Ti4Ni2O (Fd-3m): calculated and measured properties

### Volume
| source | value | notes |
|---|---|---|
| PBE | 12.98 Å³/atom | calculated |
| HSEsol | 12.43 Å³/atom | calculated |
| r2SCAN+rVV10 | 12.7 Å³/atom | calculated |
| BLYP | 13.42 Å³/atom | calculated |
| HSE06+D3 | 12.17 Å³/atom | calculated |
| LDA | 12.1 Å³/atom | calculated |
| HSE06 | 12.79 Å³/atom | calculated |
| vdW-DF3-opt2 | 12.67 Å³/atom | calculated |
| optB88-vdW | 12.85 Å³/atom | calculated |
| vdW-DF-cx | 12.55 Å³/atom | calculated |
| r2SCAN | 12.83 Å³/atom | calculated |
| PBEsol | 12.48 Å³/atom | calculated |
| RPBE | 13.32 Å³/atom | calculated |
| PBE0 | 12.81 Å³/atom | calculated |
| lab | 12.98 Å³/atom | diffraction |

### Lattice constant a
| source | value | notes |
|---|---|---|
| HSE06 | 11.27 Å | calculated |
| HSE06+D3 | 11.09 Å | calculated |
| revTPSS | 11.22 Å | calculated |
| optB86b-vdW | 11.24 Å | calculated |
| RPBE | 11.43 Å | calculated |
| vdW-DF2 | 11.53 Å | calculated |
| LDA | 11.07 Å | calculated |
| PBE | 11.33 Å | calculated |
| PBE0 | 11.28 Å | calculated |
| r2SCAN | 11.28 Å | calculated |
| PBEsol | 11.18 Å | calculated |
| rev-vdW-DF2 | 11.25 Å | calculated |
| MS2 | 11.26 Å | calculated |
| vdW-DF-cx | 11.2 Å | calculated |
| lab | 11.328 Å | X-ray and neutron powder diffraction |
| lab | 11.3 Å | E9_3 |